Task: estimate the DFT-PBE result for Fe6GaSn (space group No. 187) (moments aligned ferromagnetically).
Answer: total magnetic moment per atom 1.6 μB per atom

Q: What does DFT-PBEsol give for NaVO2 (space group No. 166) (remark: not the ground state)?
A: The total magnetic moment per atom is 0.5 μB per atom.

Task: estimate the DFT (r2SCAN) result for LuCuO2 (space group No. 166) (at 1.5 GPa).
Answer: unit cell dimension a 3.419 Å, cell length c 17.12 Å, crystal density 7.778 g/cm³, average nearest-neighbor distance 1.921 Å and average of the 6 shortest interatomic distances from the Lu site 2.229 Å

Task: estimate the DFT-PBEsol result for W3MoO12 (space group No. 107) (at 6 GPa).
Answer: calculated band gap E_g 0.3 eV

Q: What does DFT-PBEsol give for Li2PbGeS4 (space group No. 82) (ε_biax = -3% in the (001) plane)?
A: The directional harmonic mean hole mass ⟨1/m_h*⟩⁻¹ is 1.028 m0, the strain energy is 4.415 meV atom⁻¹ and the mean in-plane stress (negative in compression) is -1.001 GPa.

Q: What does SevenNet-0 (machine-learned potential) give for Ag2CuSn (space group No. 156)?
A: The G_VRH is 12.55 GPa, the Hill Young's modulus E_H is 35.80 GPa, the c11 is 91.78 GPa, the c12 is 74.00 GPa, the c13 is 68.86 GPa and the c33 is 122.7 GPa.

Task: estimate the DFT-PBEsol result for Ca2SnZrO6 (space group No. 225) (at 5 GPa).
Answer: calculated band gap E_g 3.9 eV

Task: estimate the PBE+U result for Li3Ni3OF7 (space group No. 160).
Answer: total magnetic moment per atom 0.4 μB per atom

Q: What does DFT-PBE give for NbW2Mo (space group No. 35)?
A: The density of states within about 0.2 eV of the Fermi energy is 0.419 states/eV per atom and the mean magnitude of the group velocity on the Fermi surface is 7.242 10⁵ m/s.

Task: estimate the r2SCAN+D3(BJ)-ATM result for SrCaHf2O6 (space group No. 65).
Answer: Debye temperature (elastic) 533.1 K

Task: estimate the DFT-PBE result for an atomically thin sheet of MnBi2Se4.
Answer: valence band maximum below the vacuum level 5.3 eV

In experiments on OsSi (P213), the band gap is 0.34 eV (cubic).
Q: What does GW (G₀W₀@PBE) give for B20 OsSi?
A: The calculated lowest direct bandgap is 0.884 eV.

Q: What does DFT-PBEsol give for beta-Sn3N4 (space group P63/m)?
A: The c44 is 33.73 GPa.

Experimentally, unstrained AlN (P63mc) has an electronic permittivity of 4.6.
Q: What does PBE+D3(BJ) give for AlN (ε_biax = +0.8% in the (10-10) plane)?
A: The minimum optical phonon frequency ω_min at the Γ point (imaginary modes negative) is 234.3 cm^-1 and the ⟨ε_∞⟩ is 4.524.

As measured, SnO2 (cassiterite, P42/mnm) at ambient pressure has a density of 6.99 g/cm³ (gem-quality mineral).
Q: What does DFT-PBE give for SnO2 (space group No. 154) (at 16 GPa)?
A: The unit cell dimension a is 4.801 Å, the cell length c is 5.183 Å, the crystal density is 7.258 g/cm³, the average nearest-neighbor distance is 1.968 Å, the minimum distance from O to its nearest neighbors is 1.968 Å and the longest O bond length in the first coordination shell is 2.013 Å.

Task: estimate the DFT-PBEsol result for YCd3 (space group No. 225) (at 3 GPa).
Answer: density of states within about 0.2 eV of the Fermi energy 0.307 states/eV per atom and mean magnitude of the group velocity on the Fermi surface 8.588 10⁵ m/s

Q: What does DFT-PBEsol give for LiAg7 (space group No. 225) (remark: doubtful: the k-mesh, or the interpolation on it, may be too coarse)?
A: The density of states within about 0.2 eV of the Fermi energy is 0.287 states/eV per atom.

In the lab, MnPd (CuAuI type, P4/mmm) shows an ordered moment of 4.4 μB (for Mn, 298 K, neutron diffraction).
Task: estimate the DFT-PBE result for L10 MnPd (space group P4/mmm).
Answer: largest on-site spin moment 3.799 μ_B

Q: What does r2SCAN+rVV10 give for AlB7P8 (space group No. 44) (at 1 GPa)?
A: The density of states within about 0.4 eV of the Fermi energy is 0.049 states/eV per atom.

Q: What does DFT-PBEsol give for Mn6SiSnC2 (space group P4/mmm) (-1.2% biaxial strain in the (001) plane)?
A: The total magnetic moment per atom is 0.6 μB per atom.

Q: What does PET-OMat-S (machine-learned potential) give for Hf2TiN3 (space group No. 139)?
A: The V/N is 11 A^3/atom.

Q: What does DFT-PBEsol give for pyrophanite (MnTiO3) (space group R-3) (-1.5% biaxial strain in the (0001) plane)?
A: The strain component in the direction normal to (0001) is 1.374 %.

Q: What does DFT-PBE give for K2SnGeCl6 (space group No. 123) (remark: doubtful: the gap is so narrow that the bands may be crossed or inverted)?
A: The calculated lowest direct bandgap is 0.029 eV.

When unstrained FeNi (alloy, Fm-3m) is measured, the ordered moment is 2.6 μB (for Fe, neutron diffuse scattering).
Q: What does DFT-PBE give for FeNi (space group No. 123) (in the unit cell of FePd)?
A: The density of states within about 0.2 eV of the Fermi energy is 0.831 states/eV per atom, the mean magnitude of the group velocity on the Fermi surface is 3.852 10⁵ m/s, the spin polarization around the Fermi energy is -55.19 % and the largest on-site spin moment is 2.877 μ_B.

Q: What does PBE+D3(BJ) give for As2Se3 (space group C2/m) (-2% biaxial strain in the (100) plane)?
A: The strain energy is 6.173 meV atom⁻¹ and the mean in-plane stress (negative in compression) is -2.220 GPa.

Q: What does DFT-PBEsol give for CrFeHgZn (space group P4mm) (remark: not the ground state)?
A: The formation energy is 0.4 eV per atom.

Task: estimate the EAM (force field) result for FePtPdNi (space group No. 47).
Answer: V/N 13 A^3/atom

Task: estimate the GFN1-xTB (tight binding) result for an atomically thin sheet of NbW3Se8.
Answer: density of states within about 0.2 eV of the Fermi energy 0.515 states/eV per atom

Task: estimate the DFT-PBEsol result for a sheet of MoSe2 (+2.4% uniaxial strain in its plane, at right angles to a shortest lattice vector, other dimensions held).
Answer: conduction band minimum below the vacuum level 4.0 eV

Task: estimate the rev-vdW-DF2 result for Mo3SnTe8 (space group Pmm2).
Answer: V/N 27 A^3/atom

Task: estimate the r2SCAN+rVV10 result for PbZnS2 (space group No. 156).
Answer: V/N 26 A^3/atom

Task: estimate the DFT (LDA) result for Ag3Cu2NiSn2 (space group No. 25) (ε_biax = -1.5% in the (001) plane).
Answer: density of states within about 0.2 eV of the Fermi energy 0.339 states/eV per atom, strain energy 3.217 meV atom⁻¹ and mean in-plane stress (negative in compression) -2.171 GPa